Calculated properties

GGA-PBEsol predicts that Cd substituting for Al in AlGa3As4 in Pm-3m (1 in 4) has an a-axis length of 5.312 angstrom, an average distance from the dopant site to its 6 nearest neighbors of 2.768 angstrom and a ΔV_atom/V_atom of 1.211 %.
GGA-PBE gives VTaC2 in R-3m, #166 an a-axis length of 3.081 angstrom, a unit-cell parameter c of 14.89 angstrom, a ρ_calc of 10.41 g/cm^3, a mean nearest-neighbour distance of 2.153 angstrom and a shortest interatomic distance of 2.137 angstrom.
GGA-PBE predicts that a (111) film of Ag3Au (about 7 Å thick) has an a-axis length of 5.861 angstrom, a mean nearest-neighbour distance of 2.923 angstrom and an out-of-plane distance between the outermost atoms of 4.799 angstrom.
r²SCAN gives antimony substituting for molybdenum (site 2 of 2) in MoAs in P63/mmc, #194 (1 in every 16 substituted) an a-axis length of 3.393 angstrom, a unit-cell parameter c of 13.36 angstrom, an average distance from the dopant site to its 6 nearest neighbors of 2.722 angstrom and a ΔV_atom/V_atom of 2.973 %.
GGA-PBE predicts that BaCd2CTe in P3m1, #156 has an a-axis length of 4.372 angstrom, a unit-cell parameter c of 7.993 angstrom, a ρ_calc of 6.296 g/cm^3, a mean nearest-neighbour distance of 2.629 angstrom and a shortest interatomic distance of 2.302 angstrom.
GGA-PBE gives silicon substituting for gallium in GaBAs2 in P-4m2, #115 (with 10% silicon) an a-axis length of 3.700 angstrom, a unit-cell parameter c of 5.423 angstrom, an average distance from the dopant site to its 4 nearest neighbors of 2.383 angstrom and a ΔV_atom/V_atom of -0.192 %.
GGA-PBE gives oxygen substituting for nitrogen (site 1 of 2) in beta-Si3N4 (1 in every 16 substituted) an a-axis length of 7.620 angstrom, a unit-cell parameter c of 2.981 angstrom, an average distance from the dopant site to its 3 nearest neighbors of 1.818 angstrom and a ΔV_atom/V_atom of 0.809 %.
rVV10 gives iron substituting for tungsten in tungstenite (WS2) in P63/mmc, #194 (1 in every 8 substituted) an a-axis length of 3.216 angstrom, a unit-cell parameter c of 12.40 angstrom, an average distance from the dopant site to its 6 nearest neighbors of 2.372 angstrom and a ΔV_atom/V_atom of -0.437 %.
r²SCAN predicts that tantalum substituting for niobium (site 1 of 2) in Nb2VN3 in P-6m2, #187 (with 25% tantalum) has an a-axis length of 2.892 angstrom, a unit-cell parameter c of 16.80 angstrom, an average distance from the dopant site to its 6 nearest neighbors of 2.207 angstrom and a ΔV_atom/V_atom of 0.001 %.
GGA-PBE gives chromium substituting for iron (site 1 of 2) in NiFe in Cmmm, #65 (1 in every 18 substituted) (remark: doubtful) an a-axis length of 3.591 angstrom, a cell parameter along the b axis of 10.71 angstrom, a unit-cell parameter c of 3.541 angstrom, an average distance from the dopant site to its 12 nearest neighbors of 2.517 angstrom and a ΔV_atom/V_atom of -0.166 %.
GGA-PBE predicts that germanium substituting for phosphorus in Ca3PCl3 perovskite (1 in every 4 substituted) has an a-axis length of 5.743 angstrom, an average distance from the dopant site to its 6 nearest neighbors of 2.923 angstrom and a ΔV_atom/V_atom of 1.564 %.
r²SCAN gives nitrogen substituting for hydrogen in V2H in I41/amd, #141 (with 12.5% nitrogen) an a-axis length of 5.882 angstrom, a unit-cell parameter c of 6.695 angstrom, an average distance from the dopant site to its 2 nearest neighbors of 1.907 angstrom and a ΔV_atom/V_atom of 1.386 %.
GGA-PBEsol predicts that Sc4InN5 in I4/m, #87 has an a-axis length of 7.126 angstrom, a unit-cell parameter c of 4.493 angstrom, a ρ_calc of 5.308 g/cm^3, a mean nearest-neighbour distance of 2.188 angstrom and a shortest interatomic distance of 2.174 angstrom.
GGA-PBEsol gives Ta3Ge2Si4 in C222, #21 an a-axis length of 4.813 angstrom, a cell parameter along the b axis of 8.364 angstrom, a unit-cell parameter c of 6.609 angstrom, a ρ_calc of 9.992 g/cm^3, a mean nearest-neighbour distance of 2.567 angstrom and a shortest interatomic distance of 2.519 angstrom.
GGA-PBEsol gives Br substituting for Cl in a sheet of ZrNCl (1 in 8) an a-axis length of 3.595 angstrom, an out-of-plane distance between the outermost atoms of 6.372 angstrom, an average distance from the dopant site to its 6 nearest neighbors of 3.033 angstrom and a change in the in-plane area per atom of 0.207 %.
GGA-PBEsol predicts that arsenic substituting for antimony (next to 2 Ga and 2 In) in InGaSb2 in P1, #1 (1 in every 18 substituted) has an a-axis length of 6.293 angstrom, a cell parameter along the b axis of 7.697 angstrom, a unit-cell parameter c of 8.897 angstrom, an average distance from the dopant site to its 4 nearest neighbors of 2.584 angstrom and a ΔV_atom/V_atom of -1.189 %.
In experiments on YNbO4 (C2/c), the density is 5.52 g/cm³. GGA-PBE gives YNbO4 in P21, #4 an a-axis length of 5.248 angstrom, a cell parameter along the b axis of 5.224 angstrom, a unit-cell parameter c of 5.429 angstrom, a ρ_calc of 5.543 g/cm^3, a mean nearest-neighbour distance of 2.019 angstrom and a lattice angle β of the conventional cell of 98.35 degrees.
rev-vdW-DF2 predicts that iodine substituting for sulfur (next to 3 Zr) in HfZrS4 in P-3m1, #164 (1 in every 16 substituted) has an a-axis length of 3.634 angstrom, a unit-cell parameter c of 12.01 angstrom, an average distance from the dopant site to its 3 nearest neighbors of 2.953 angstrom and a ΔV_atom/V_atom of 3.289 %.
rev-vdW-DF2 predicts that cadmium substituting for antimony (site 1 of 2) in GeSb2Se4 in R3m, #160 (1 in every 8 substituted) has an a-axis length of 3.993 angstrom, a unit-cell parameter c of 39.00 angstrom, an average distance from the dopant site to its 6 nearest neighbors of 2.875 angstrom and a ΔV_atom/V_atom of -1.314 %.
In the lab, LaSe (Fm-3m) shows a = 6.066 Å (NaCl type). r²SCAN gives rock-salt LaSe an a-axis length of 6.103 angstrom, a ρ_calc of 6.367 g/cm^3, a mean nearest-neighbour distance of 3.051 angstrom and a shortest interatomic distance of 3.051 angstrom.
LDA gives silver substituting for copper in HgBa2CuO4 in P4/mmm, #123 (1 in every 4 substituted) an a-axis length of 3.862 angstrom, a unit-cell parameter c of 9.356 angstrom, an average distance from the dopant site to its 4 nearest neighbors of 2.035 angstrom and a ΔV_atom/V_atom of 2.508 %.
GGA-PBEsol gives a (100) film of MnCoF4 (about 10 Å thick ({110} on the underlying tetragonal axes)) (remark: not the ground state) an a-axis length of 3.243 angstrom, a cell parameter along the b axis of 6.739 angstrom, a mean nearest-neighbour distance of 2.014 angstrom and an out-of-plane distance between the outermost atoms of 9.120 angstrom.
Measurements on C (Fmmm) find a = 2.456, b = 4.254, c = 6.696 Å (diffraction, on the paper's own axes). Measurements on C (hexagonal, P63/mmc) find a density of 2.25 g/cm³ (293 K). rVV10 predicts that C in Fmmm, #69 has an a-axis length of 2.471 angstrom, a cell parameter along the b axis of 4.277 angstrom, a unit-cell parameter c of 6.786 angstrom, a ρ_calc of 2.225 g/cm^3, a mean nearest-neighbour distance of 1.426 angstrom and an average layer spacing d_avg of 3.393 angstrom.
r²SCAN gives SiGe in I-4m2, #119 an a-axis length of 3.927 angstrom and a unit-cell parameter c of 16.62 angstrom.
GGA-PBE gives In3Al2PAs4 in Cm, #8 an a-axis length of 13.95 angstrom, a cell parameter along the b axis of 4.211 angstrom, a unit-cell parameter c of 10.29 angstrom, a ρ_calc of 4.598 g/cm^3, a mean nearest-neighbour distance of 2.502 angstrom and a lattice angle β of the conventional cell of 119.4 degrees.
GGA-PBEsol gives a nanosheet of Cd2AsPSe6 an a-axis length of 6.512 angstrom and an out-of-plane distance between the outermost atoms of 3.563 angstrom.
rev-vdW-DF2 predicts that bromine substituting for chlorine (3-fold site) in cotunnite-type SnCl2 (1 in every 16 substituted) has an a-axis length of 7.733 angstrom, a cell parameter along the b axis of 4.395 angstrom, a unit-cell parameter c of 9.224 angstrom, an average distance from the dopant site to its 3 nearest neighbors of 3.030 angstrom and a ΔV_atom/V_atom of 0.768 %.
r²SCAN gives gallium substituting for zinc in HgZnTe2 in R3m, #160 (1 in every 7 substituted) an a-axis length of 4.508 angstrom, a unit-cell parameter c of 22.06 angstrom, an average distance from the dopant site to its 4 nearest neighbors of 2.802 angstrom and a ΔV_atom/V_atom of 1.441 %.
PBE+D3(BJ) gives ZrSnSe4 in P2/m, #10 an a-axis length of 5.977 angstrom, a cell parameter along the b axis of 3.772 angstrom, a unit-cell parameter c of 6.706 angstrom, a ρ_calc of 5.779 g/cm^3, a mean nearest-neighbour distance of 2.698 angstrom and a lattice angle β of the conventional cell of 92.18 degrees.
r²SCAN gives bismuth substituting for tin in BaSnZr2O6 in Pmm2, #25 (1 in every 4 substituted) an a-axis length of 4.186 angstrom, a cell parameter along the b axis of 8.377 angstrom, a unit-cell parameter c of 4.232 angstrom, an average distance from the dopant site to its 4 nearest neighbors of 2.464 angstrom and a ΔV_atom/V_atom of 0.505 %.
r²SCAN gives sulfur substituting for arsenic in B3PAs2 in Imm2, #44 (1 in every 10 substituted) an a-axis length of 3.303 angstrom, a cell parameter along the b axis of 9.968 angstrom, a unit-cell parameter c of 4.678 angstrom, an average distance from the dopant site to its 4 nearest neighbors of 2.017 angstrom and a ΔV_atom/V_atom of -1.121 %.
r²SCAN predicts that Zr substituting for Li in LiMg7 in P-6m2 (16.7% Zr) has an a-axis length of 6.335 angstrom, a unit-cell parameter c of 5.122 angstrom, an average distance from the dopant site to its 12 nearest neighbors of 3.155 angstrom and a ΔV_atom/V_atom of 0.562 %.